RaSmCdPSe2 (Cmcm) by DD-r2SCANH (remark: 4f levels left out) → computed band gap 1.74 eV
MgMn4N5 (I4/m) by DFT-r2SCAN → computed band gap 0.00 eV
Ca8Al3 (P1) by DFT-r2SCAN → computed band gap 0.00 eV
Zr19Te36 (P-3m1) by DFT-r2SCAN → computed band gap 0.00 eV
Ga2Ge2O7 (P2_1/c) by DFT-HSE06 → computed band gap 4.19 eV
AsSe2 (P2_1/c) by DD-r2SCANH with spin-orbit coupling → computed band gap 1.71 eV
Mg9HgAl4Se16 (C2) by DFT-HSE06 → computed band gap 2.73 eV
CoNi5RuPt5 (Pmmm) by DFT-r2SCAN → computed band gap 0.00 eV
Y3BeBS7 (P6_3) by DFT-r2SCAN → computed band gap 2.01 eV
BeGa2O4 (Pnma) by DFT-r2SCAN → computed band gap 4.30 eV
Bi2OSe2 (P4/nmm) by DFT-HSE06 → computed band gap 1.11 eV
La4Ti3O12 (R-3) by r2SCANh → computed band gap 4.34 eV [experimental value: optical gap = 3.9 eV (at an unstated temperature, from a diffuse-reflectance Tauc plot, on a powder)]
SnNb8O21 (P2/c) by DFT-HSE06 → computed band gap 2.49 eV
Nb3Te2I4 (C2/m) by r2SCAN+D4 → computed band gap 0.00 eV
Co3GaGe2 (P6/mmm) by DFT-r2SCAN → computed band gap 0.00 eV
ThH2S (Pmmn) by DFT-HSE06 → computed band gap 2.64 eV